Experiment gives V3Ga (Pm-3n) a = 4.819 Å (A15).
Task: estimate the PBE result for A15 vanadium-gallium.
Answer: cell length a 4.784 angstrom

Task: estimate the PBE+U result for double perovskite barium magnesium tungstate (remark: the highest polar mode's).
Answer: frequency of the q = 0 transverse optical mode 569 cm⁻¹

In experiments on Ti2Sr3O7 (I4/mmm), a = 3.902, c = 20.371 Å (powder, X-ray diffraction).
Task: estimate the r2SCANh result for Ruddlesden–Popper Ti2Sr3O7.
Answer: cell length a 3.892 angstrom and c 20.294 angstrom

Task: estimate the HSE06 result for ZrLa2S5 (Pnma) (using the r²SCAN-relaxed structure).
Answer: calculated VBM–CBM gap 1.88 eV